Calculations on the (010) surface plane of monoclinic Bi₂O₃ (8.1 Å thin film) with DFT-LDA yield an E_vac − E_VBM of 5.05 eV.
Calculations on the (112̄0) surface plane of Cd₂HgZn₂S₅ (space group No. 160) (6.0 Å thin film) with r2SCAN meta-GGA yield an E_vac − E_VBM of 6.24 eV.
With r2SCAN meta-GGA, we obtain for a two-dimensional crystal of PbSb₂Te₄ (space group No. 166) (2-layer) an E_vac − E_VBM of 4.89 eV.
With DFT-LDA, we obtain for the (100) surface plane of InGaSTe (space group No. 31) (8.2 Å thin film) an E_vac − E_VBM of 5.49 eV.
With HSE06@PBE, we obtain for the (112̄0) surface plane of alpha-NaFeO2-type KBiS₂ (12.3 Å thin film) an E_vac − E_VBM of 4.93 eV.
With HSE06@PBE, we obtain for the (112̄0) surface plane of CdHgBe₂S₄ (space group No. 156) (9.3 Å thin film) an E_vac − E_VBM of 6.24 eV.
Calculations on the (100) surface plane of InScO₃ (space group No. 12) (11.5 Å thin film) with DFT (PBEsol) yield an E_vac − E_VBM of 6.19 eV.
With HSE06@PBE, we obtain for the (010) surface plane of CdAs (space group No. 61) (11.7 Å thin film) an E_vac − E_VBM of 4.91 eV.
Calculations on the (010) surface plane of MgSn₂O₃ (space group No. 11) (4.0 Å thin film) with LAK yield an E_vac − E_VBM of 5.08 eV.
With DFT (PBE), we obtain for the (112̄0) surface plane of GeSiCSn (space group No. 156) (7.4 Å thin film) an E_vac − E_VBM of 4.67 eV.
Calculations on the (11-20) surface of CaAl2Si2 (space group P-3m1) (8.3 Å film) with PBEsol+D3 yield an E_vac − E_VBM of 3.89 eV.
Calculations on the (001) surface plane of LiMgN (space group No. 62) (7.5 Å thin film) with DFT (PBE) yield an E_vac − E_VBM of 2.72 eV.
In experiments on MoS2 (2H monolayer, P63/mmc), the ionisation energy is 6.02 eV (monolayer, UPS). With DFT (PBE), we obtain for a two-dimensional crystal of 3R-MoS₂ (space group No. 160) (1 ML) an E_vac − E_VBM of 5.93 eV.
Calculations on the (112̄0) surface plane of InGaPAs (space group No. 156) (6.1 Å thin film) with DFT (PBEsol) yield an E_vac − E_VBM of 5.41 eV.
Calculations on the (100) surface plane of ordered Hf₀.₅Zr₀.₅O₂ (space group No. 4) (10.1 Å thin film) with DFT (PBEsol) yield an E_vac − E_VBM of 7.28 eV.
Calculations on the (112̄0) surface plane of Ga₂AlP₂As (space group No. 156) (3.9 Å thin film) with DFT (PBE) yield an E_vac − E_VBM of 5.64 eV.
In experiments on Sb2Se3 (orthorhombic, Pbnm setting, Pnma), the ionisation energy is 5.13 eV ((100) face, XPS valence band edge and secondary electron cut-off). Calculations on a two-dimensional crystal of rhombohedral Sb₂Se₃ (2-layer) with r2SCAN+rVV10 yield an E_vac − E_VBM of 5.36 eV.
With DFT (PBEsol), we obtain for the (010) surface plane of Ge₂Sc₂SeTe₄ (space group No. 8) (5.8 Å thin film) an E_vac − E_VBM of 5.01 eV.
With PBEsol+D3, we obtain for the Pb_Ge defect in a sheet of GeS (on 1 of 16 sublattice sites) (remark: doubtful) an E_vac − E_VBM of 5.14 eV.
Calculations on the (11-20) surface of Al2PAs (space group R3m) (7.9 Å film) with DFT (PBE) yield an E_vac − E_VBM of 5.55 eV.
Measurements on SiO2 (amorphous) find an ionisation energy of 9.4 eV. With DFT (PBE), we obtain for the (100) surface plane of stishovite (SiO₂) (6.3 Å thin film) an E_vac − E_VBM of 9.00 eV.
With RPBE, we obtain for the (11-20) surface of PbCdTe2 (space group R-3m) (6.7 Å film) an E_vac − E_VBM of 4.37 eV.
Calculations on the (001) surface plane of rutile HfO₂ (11.2 Å thin film) with HSE06@PBE yield an E_vac − E_VBM of 6.70 eV.
When GaN (P63mc) is measured, the ionisation energy is 7.5 eV (p-type; sum of electron affinity and band gap). Calculations on the (110) surface plane of zinc-blende GaN (space group No. 216) (9.5 Å thin film) with DFT (PBEsol) yield an E_vac − E_VBM of 5.83 eV.
With PBE+D3(BJ), we obtain for a two-dimensional crystal of ordered SnS₁.₅Se₀.₅ (space group No. 8) (1 ML) (remark: doubtful) an E_vac − E_VBM of 6.21 eV.
With HSE06 hybrid DFT, we obtain for a two-dimensional crystal of BiSbTe₃ (space group No. 160) (3-layer) (remark: doubtful) an E_vac − E_VBM of 5.00 eV.
With HSEsol, we obtain for the (110) surface of SnGe5 (space group C2/m) (7.9 Å film, hydrogen-capped) an E_vac − E_VBM of 5.26 eV.
Calculations on a sheet of Bi2Sb2Se3Te3 (space group Pm) (1 layer) with r2SCAN+rVV10 (remark: doubtful) yield an E_vac − E_VBM of 5.35 eV.
Calculations on the (110) surface plane of ordered K₀.₅Na₀.₅Au (space group No. 123) (5.3 Å thin film) with RPBE yield an E_vac − E_VBM of 2.78 eV.
Calculations on a two-dimensional crystal of WSSe (space group No. 160) (2-layer) with HSE06@PBE (remark: doubtful) yield an E_vac − E_VBM of 4.53 eV.
As measured, MgO (Fm-3m) has an ionisation energy of 6.7 eV (MIES). With DFT (PBEsol), we obtain for the (101̄0) surface plane of wurtzite MgO (14.3 Å thin film) an E_vac − E_VBM of 5.46 eV.
Calculations on the (112̄0) surface plane of Mg₂ZnS₃ (space group No. 164) (5.4 Å thin film) with DFT (PBEsol) yield an E_vac − E_VBM of 4.60 eV.